Simulation summary

[DFT (r2SCAN)] Cd2GeAs4 in Pnma, Al substituting for Ge, 1 in 4: unit cell dimension a = 7.247 Å, unit cell dimension b = 7.501 Å, lattice parameter c = 12.75 Å, doped-site bond distance d_avg, averaged over the 4 nearest neighbours = 2.460 Å, ΔV_atom/V_atom = -0.222 %
[DFT (r2SCAN)] V2AlC MAX phase in P63/mmc, W substituting for V, 1 in 16: unit cell dimension a = 2.894 Å, lattice parameter c = 13.14 Å, doped-site bond distance d_avg, averaged over the 3 nearest neighbours = 2.079 Å, ΔV_atom/V_atom = 0.863 %
[DFT (r2SCAN)] AuCuSn2 in R-3: unit cell dimension a = 7.375 Å, lattice parameter c = 15.91 Å, mass density = 9.932 g cm⁻³, average nearest-neighbor distance ⟨dNN⟩ = 2.637 Å, shortest interatomic distance = 2.579 Å
[DFT (r2SCAN)] RhPt2B in Pmmn: unit cell dimension a = 2.794 Å, unit cell dimension b = 7.782 Å, lattice parameter c = 4.808 Å
[hybrid DFT (HSE06)] CdAlSbS in R3m: unit cell dimension a = 4.284 Å, lattice parameter c = 20.65 Å, mass density = 4.451 g cm⁻³, average nearest-neighbor distance ⟨dNN⟩ = 2.463 Å, shortest interatomic distance = 2.291 Å
[DFT (r2SCAN)] CaCu3O4 in Cmmm, sulfur replacing oxygen, doped with 12.5% sulfur: unit cell dimension a = 5.692 Å, unit cell dimension b = 11.28 Å, lattice parameter c = 3.375 Å, doped-site bond distance d_avg, averaged over the 3 nearest neighbours = 2.242 Å, ΔV_atom/V_atom = 9.783 %
[DFT (r2SCAN)] MgCu2SiS4 in Pmn21, scandium replacing copper, on 1 of 8 sublattice sites: unit cell dimension a = 7.570 Å, unit cell dimension b = 6.553 Å, lattice parameter c = 6.173 Å, doped-site bond distance d_avg, averaged over the 4 nearest neighbours = 2.509 Å, ΔV_atom/V_atom = 2.699 %
[DFT (r2SCAN)] Cu6GaO8 in I4/mmm, nickel replacing copper, on 1 of 12 sublattice sites: unit cell dimension a = 6.340 Å, lattice parameter c = 8.993 Å, doped-site bond distance d_avg, averaged over the 4 nearest neighbours = 1.830 Å, ΔV_atom/V_atom = -0.672 %
[DFT (r2SCAN)] Pd3NiSi4 in Pm: unit cell dimension a = 5.496 Å, unit cell dimension b = 3.416 Å, lattice parameter c = 5.995 Å
[DFT (r2SCAN)] MgRh4Zn2In in P4/mmm, gold replacing magnesium, on 1 of 4 sublattice sites: unit cell dimension a = 4.347 Å, lattice parameter c = 6.142 Å, doped-site bond distance d_avg, averaged over the 8 nearest neighbours = 2.658 Å, ΔV_atom/V_atom = 0.579 %
[DFT (r2SCAN)] Sc3In2GaN6 in P-3m1, carbon replacing nitrogen (next to 3 Ga and 3 In), on 1 of 18 sublattice sites: unit cell dimension a = 3.198 Å, lattice parameter c = 15.64 Å, doped-site bond distance d_avg, averaged over the 6 nearest neighbours = 2.263 Å, ΔV_atom/V_atom = 0.708 %
[DFT (r2SCAN)] ZrTi5C6 in P4/mmm: unit cell dimension a = 3.121 Å, lattice parameter c = 13.17 Å
[DFT (r2SCAN)] GaAl2Sb3 in P2, Zn substituting for Ga, 1 in 4: unit cell dimension a = 6.160 Å, unit cell dimension b = 6.143 Å, lattice parameter c = 9.745 Å, doped-site bond distance d_avg, averaged over the 4 nearest neighbours = 2.629 Å, ΔV_atom/V_atom = -0.369 %
[DFT (r2SCAN)] SnGe2Se2Te in P3m1, bismuth replacing germanium (site 2 of 4), on 1 of 12 sublattice sites: unit cell dimension a = 4.094 Å, lattice parameter c = 22.36 Å, doped-site bond distance d_avg, averaged over the 6 nearest neighbours = 3.077 Å, ΔV_atom/V_atom = 1.480 %
[DFT (PBEsol)] Li3MgAl4 in P-4m2, cadmium replacing lithium (14-fold site), on 1 of 12 sublattice sites: unit cell dimension a = 4.233 Å, lattice parameter c = 7.591 Å, ΔV_atom/V_atom = 1.980 %
[DFT (r2SCAN)] RuAl2 in Fddd, manganese replacing ruthenium, doped with 12.5% manganese: unit cell dimension a = 4.701 Å, unit cell dimension b = 7.984 Å, lattice parameter c = 8.783 Å, doped-site bond distance d_avg, averaged over the 10 nearest neighbours = 2.637 Å, ΔV_atom/V_atom = -0.054 %
[DFT (r2SCAN)] Sn4GeSi7 in P1, Al substituting for Sn (site 2 of 4), 1 in 12: unit cell dimension a = 4.035 Å, unit cell dimension b = 8.260 Å, lattice parameter c = 9.284 Å, doped-site bond distance d_avg, averaged over the 4 nearest neighbours = 2.582 Å, ΔV_atom/V_atom = -1.135 %
[DFT (r2SCAN)] Pd2Ge in I4/mmm: unit cell dimension a = 3.996 Å, lattice parameter c = 6.175 Å
[r²SCAN+rVV10] NbMoS2Se2 in Imm2, iodine replacing sulfur (next to 3 Nb), doped with 25% iodine: unit cell dimension a = 3.365 Å, unit cell dimension b = 26.18 Å, lattice parameter c = 5.790 Å, doped-site bond distance d_avg, averaged over the 3 nearest neighbours = 2.820 Å, ΔV_atom/V_atom = 5.167 %
[DFT (PBEsol)] CsPrS2 in R-3m: unit cell dimension a = 4.181 Å, lattice parameter c = 23.76 Å, mass density = 4.680 g cm⁻³, average nearest-neighbor distance ⟨dNN⟩ = 2.986 Å, shortest interatomic distance = 2.825 Å; vs measured: a = 4.232, c = 24.054 Å
[DFT (r2SCAN)] Y4Ag2InGa in R-3m: unit cell dimension a = 5.171 Å, lattice parameter c = 25.28 Å
[hybrid DFT (HSE06)] Cs2MnF2Cl4 in I4/mmm: unit cell dimension a = 7.112 Å, lattice parameter c = 10.38 Å, mass density = 3.165 g cm⁻³, average nearest-neighbor distance ⟨dNN⟩ = 2.420 Å, shortest interatomic distance = 1.793 Å
[DFT (r2SCAN)] LiRuO3 in R-3c, calcium replacing lithium, on 1 of 8 sublattice sites: unit cell dimension a = 5.129 Å, lattice parameter c = 13.00 Å, ΔV_atom/V_atom = 2.724 %
[DFT (r2SCAN)] La2FeAlO6 in C2/m (remark: not the ground state): unit cell dimension a = 9.456 Å, unit cell dimension b = 5.452 Å, lattice parameter c = 5.500 Å
[DFT (PBEsol)] Ca4PtAu, (101)-oriented film, ~12 Å thick ({111} of the parent cubic lattice): unit cell dimension a = 4.941 Å, unit cell dimension b = 8.591 Å, average nearest-neighbor distance ⟨dNN⟩ = 2.974 Å, geometric thickness (center to center of the outermost atoms) = 10.31 Å
[hybrid DFT (HSE06)] Th2S3-type Ti2O3 in Pnma, hafnium replacing titanium (site 2 of 2), doped with 6.25% hafnium: unit cell dimension a = 7.816 Å, unit cell dimension b = 2.841 Å, lattice parameter c = 8.129 Å, doped-site bond distance d_avg, averaged over the 7 nearest neighbours = 2.127 Å, ΔV_atom/V_atom = 1.539 %
[DFT (r2SCAN)] Cr3WMo2C6 in P3m1: unit cell dimension a = 2.828 Å, lattice parameter c = 16.22 Å
[DFT (r2SCAN)] In3S4 in I41/amd, bismuth replacing indium (4-fold site), on 1 of 12 sublattice sites: unit cell dimension a = 7.749 Å, lattice parameter c = 11.40 Å, doped-site bond distance d_avg, averaged over the 4 nearest neighbours = 2.724 Å, ΔV_atom/V_atom = 1.530 %
[DFT (r2SCAN)] LiTl in Pm-3m: unit cell dimension a = 3.453 Å, mass density = 8.524 g cm⁻³, average nearest-neighbor distance ⟨dNN⟩ = 2.990 Å, shortest interatomic distance = 2.990 Å; vs measured: a = 3.431 Å (β-brass type, 300 K)
[DFT (r2SCAN)] Hg2ZnS2Se in Cm, antimony replacing sulfur (site 4 of 4), on 1 of 12 sublattice sites: unit cell dimension a = 13.77 Å, unit cell dimension b = 4.077 Å, lattice parameter c = 11.97 Å, doped-site bond distance d_avg, averaged over the 4 nearest neighbours = 2.636 Å, ΔV_atom/V_atom = 1.870 %
[DFT (r2SCAN)] C54-TiSi2, magnesium replacing titanium, doped with 6.25% magnesium: unit cell dimension a = 4.779 Å, unit cell dimension b = 8.263 Å, lattice parameter c = 8.561 Å, doped-site bond distance d_avg, averaged over the 10 nearest neighbours = 2.770 Å, ΔV_atom/V_atom = 0.909 %
[DFT (r2SCAN)] Al6C3N2 in R-3m, beryllium replacing aluminum (next to 1 N), on 1 of 24 sublattice sites: unit cell dimension a = 3.249 Å, lattice parameter c = 39.91 Å, ⟨dNN⟩ at the dopant site = 1.653 Å, ΔV_atom/V_atom = -1.296 %